Simulation summary

Task: estimate the hybrid DFT (HSE06) result for KHBr2 [R-3m] (on the lattice of KHCl2).
Answer: calculated min. direct gap 5.883 eV

Task: estimate the PBEsol+U result for scheelite-type scandium orthovanadate [I41/a] (+1.5% biaxial strain in the (001) plane).
Answer: elastic strain energy 4.515 meV per atom and average in-plane normal stress (+ tensile, − compressive) 4.774 GPa

Task: estimate the DFT (r2SCAN) result for ordered CdSe0.6Te0.4 [Imm2] (+1.6% biaxial strain in the (010) plane, other dimensions held).
Answer: elastic strain energy 5.110 meV per atom and average in-plane normal stress (+ tensile, − compressive) 1.575 GPa

Task: estimate the MACE-MPA-0 (machine-learned potential) result for CrMn2Mo6W3 [Imm2].
Answer: aggregate shear-wave velocity VS 3.046 km/s and θD from elastic constants 413.2 K

Q: What does DFT (r2SCAN) give for WTiAl10 [P312]?
A: The resistivity ρ at 300 K is 56.0 μΩ-cm.

Q: What does DFT (r2SCAN) give for Au2Cs4PSb [Amm2]?
A: The atomic volume is 38.9 A^3/atom.

Q: What does DFT (PBEsol) give for K2PtS2 [Cmc21]?
A: The atomic volume is 24.3 A^3/atom.
Measurements on K2PtS2 (Immm) find a volume of 23.82 Å³/atom (diffraction).

Q: What does DFT-LDA give for L21 CuRh2Sn?
A: The atomic volume is 14.0 A^3/atom.
Measurements on CuRh2Sn (Fm-3m) find a volume of 14.51 Å³/atom (diffraction).